When the zinc indium nitride Zn2InN (P2_1/m) is calculated with r²SCAN, the ρ_calc is 6.59 g/cm^3, the energy relative to the most stable decomposition products is 77 meV per atom, the energy of cohesion is 2.51 eV atom⁻¹ and the D(EF) is 0.16 per eV per atom. We ran r²SCAN on Ni2CoS6 (P21/c) (remark: the magnetic order is undecided) and found that its largest atomic magnetic moment is 1.25 μ_B, its magnetic polarization J is 0.00 T and its min(E_non-FM) − EFM is -22 meV per magnetic atom. We ran r2SCAN+DMFT at 600 K with a fixed double counting, paramagnetic on the titanium chromium manganese carbide Ti2CrMn2C2 (I4/mmm) (double counting: fixed, bands: r2scan, kelvin: 600) and found that its paramagnetic DMFT band gap is 0.0 eV, its largest dynamically screened local magnetic moment along a single axis in the paramagnetic phase (DMFT) is 0.60 μ_B and its largest equal-time local moment ⟨m_z²⟩^(1/2) from dynamical mean-field theory (DMFT) is 2.01 μ_B. We ran r2SCAN+U on the nickel cobalt scandium fluoride NiCoScF7 (P2_1/c) and found that its ρ_calc is 3.86 g/cm^3 and its energy relative to the most stable decomposition products is 38 meV per atom. We ran r2SCAN+U on the lanthanum titanium oxide LaTiO3 (P4/mbm) and found that its formation energy per atom is -3.54 eV atom⁻¹. We ran r²SCAN on the (30-1) facet of tin germanide Sn2Ge (C2/m) and found that its workfunction is 4.69 eV. We ran r²SCAN on the lanthanum gallium oxide LaGa3O6 (Pna2_1) and found that its formation energy per atom is -2.46 eV atom⁻¹. We ran r2SCAN+U on the aluminum ruthenium vanadium oxide Al2RuVO6 (P6_3/mmc) and found that its net magnetization is 0.00 μB per atom. When (BF3)(PF3) (P2_1) is calculated with r2SCAN+rVV10, the formation energy per atom is -2.76 eV atom⁻¹. When WSe3 (P21) (no spin) is calculated with r2SCAN+rVV10, the ρ_calc is 7.45 g/cm^3 and the energy of cohesion is 4.57 eV atom⁻¹. When the zinc titanium oxide Zn4TiO5 (Pmn2_1) is calculated with r2SCAN+U, the net magnetization is 0.00 μB per atom. We ran r2SCAN+rVV10 on AlPS4 (I222) and found that its net magnetization is 0.00 μB per atom. Measurements on Al (Fm-3m) find a volume of 16.60 Å³/atom (diffraction). When Al (Im-3m) is calculated with r2SCAN+rVV10, the V/N is 16.2 Å³/atom. When FePd2Au (P4/mmm) is calculated with r²SCAN, the V/N is 15.1 Å³/atom. When Y2Zn2Se5 (Pmn21) is calculated with r2SCAN+rVV10, the V/N is 25.9 Å³/atom. We ran r²SCAN on FePdAl2 (Pm-3m) (remark: the magnetic order is undecided) and found that its net magnetization is 0.10 μB per atom.